DFT results

## Sc3AlN4 in R-3m, Sn substituting for Al, 1 in 4
DFT (PBEsol) results
computed widest gap near the Fermi level: 0.270 eV
computed gap between filled and empty levels: 0.000 eV

## monoclinic Te8Se in C2, (1 0 0) slab, 14.8 Å film
r2SCAN meta-GGA results
remark: doubtful: it includes the strain energy of another functional's geometry
surface energy: 0.1 J/m²

## cubic Ta in Pm-3n, (0 0 1) slab, 8.5 Å film
PBE+rVV10L results
remark: doubtful: it includes the strain energy of another functional's geometry
surface energy: 3.0 J/m²
observed: Ta (Im-3m): mean surface energy = 2.5 J/m² (solid-vapor, at the melting point)

## orthorhombic BGaAlP3 in Imm2, (0 1 0) slab, 7.2 Å film
r2SCAN meta-GGA results
remark: doubtful: it includes the strain energy of another functional's geometry
surface energy: 0.9 J/m²

## orthorhombic Cu2GeSe3, (1 0 0) slab, 8.0 Å film
DFT (PBEsol) results
work function: 5.1 eV

## orthorhombic TiNbO4 in Cmmm, (1 0 0) slab, 6.6 Å film
DFT (PBE) results
work function: 4.7 eV

## AlBN2, nanosheet
PBE+D3 results
mean in-plane Young's modulus of the sheet: 150.4 N/m

## orthorhombic SiGeO4 in Pnc2, Ga_{Ge}, 1 in 4
DFT (PBE) results
net spin moment of the cell: 0.960 μB
largest spin moment on one atom: 0.126 μB

## B3 AlAs
r2SCAN meta-GGA results
volume: 23 Å³ per atom
observed: volume = 22.67 Å³/atom (diffraction)

## chalcopyrite-type ZnSnSb2, Te_{Sb}, 1 in 16
r2SCAN meta-GGA results
remark: doubtful
substitution energy: -0.1 eV

## cubic Fe6PtNi in Fm-3m, Fe_{Pt}[0], 32-atom cell, from the pure elements
r2SCAN meta-GGA results
remark: doubtful: it includes the strain energy of another functional's geometry
formation energy: 0.9 eV

## Mo4S5Se3 in P3m1, W substituting for Mo (site 1 of 4), 1 in 12
SevenNet-0+D3(BJ) (machine-learned potential) results
substitution energy: 0.2 eV

## HfSSe, V_{Se}[0] in a sheet, 36-atom cell
AM05 results
work function: 4.8 eV

## triclinic Zr2NbMoC4 in P-1, Si_{C} (next to 2 Mo, 1 Nb and 3 Zr), 1 in 16
PET-OMAD-S (machine-learned potential) results
substitution energy: 1.7 eV

## tetragonal Nb4CoSi in P4/mcc
r2SCAN meta-GGA results
density of states within about 0.4 eV of the Fermi level: 0.818 states/eV per atom

## coesite (SiO2), Ag_{Si} (site 1 of 2), 1 in 8
rSCAN results
net spin moment of the cell: 1 μB
largest spin moment on one atom: 0.399 μB

## Au3In in Pmmn, neutral In vacancy, 32-atom cell, Au-rich
DFT (PBEsol) results
formation energy: 0.8 eV

## trigonal Mg3STe2 in P-3m1, (11-20) slab, 8.0 Å film
DFT (PBEsol) results
ionization potential: 4.9 eV

## trigonal CuInTe2 in P3m1, (11-20) slab, 4.4 Å film
HSE06 hybrid DFT results
electron affinity: 3.6 eV

## CuAu-type InGaP2
LAK results
computed band gap: 1.7 eV
observed: Ga0.5In0.5P (alloy, F-43m): band gap = 1.9 eV (298 K, direct, random alloy (disordered Ga/In))

## Ti2Ag in I4/mmm, Mg substituting for Ag, 1 in 9
DFT-LDA results
density of states within about 0.4 eV of the Fermi level: 0.838 states/eV per atom

## monoclinic SnPbGe2Se4 in Pm
HSE06@PBE results
computed band gap: 1.1 eV

## trigonal Cd4Mg2S5Te in P3m1, S_{i}[0], 48-atom cell
DFT (PBE) results
largest shift of a host atom: 0.712 Å

## Hg3Se2Te in Imm2, (010) surface, 6.8 Å film
PBE+D3(BJ) results
ionization potential: 5.1 eV

## monoclinic Cd4P6ICl in C2
PET-OMat-S (machine-learned potential) results
shear modulus (Hill average): 21.57 GPa
Young's modulus (Hill average): 54.66 GPa
highest zone-centre vibration of the computed cell: 444.6 cm⁻¹
energy of mixing from Cd2P3Cl and Cd2P3I in the C2/c structure: 3.328 meV/atom
Poisson's ratio (Hill average): 0.267
longitudinal speed of sound in a polycrystal: 3.851 km/s

## B2 IrAl in Pm-3m, V_{Ir}[0], 32-atom cell, Al-rich
DFT (PBE) results
remark: doubtful: it includes the strain energy of another functional's geometry
formation energy: -0.8 eV

## delta-WN, O_{N}, under +0.8% of biaxial strain in the (0001) plane, 12.5% O
DFT (PBEsol) results
density of states within about 0.4 eV of the Fermi level: 0.485 states/eV per atom

## MgZnO2 in P3m1, neutral O vacancy (next to 1 Mg and 3 Zn), 36-atom cell
DFT (PBEsol) results
mean outward shift of the defect site's first shell of neighbours: -0.128 Å
largest shift of a host atom: 0.225 Å

## trigonal Hf4ZrSe10 in P-3m1
r2SCAN meta-GGA results
remark: doubtful: it includes the strain energy of another functional's geometry
formation energy: -1.6 eV per atom

## tetragonal PdCoSi4 in P4/mmm
DFT (PBE) results
lattice constant a: 3.811 Å
lattice constant c: 5.951 Å

## orthorhombic Ni2GeSi in Pmn2_1, (1 0 0) slab, 10.2 Å film
DFT (PBE) results
surface energy: 1.6 J/m²

## orthorhombic Ga2AlAsSb2 in F222
r2SCAN meta-GGA results
density of states within about 0.4 eV of the Fermi level: 0.343 states/eV per atom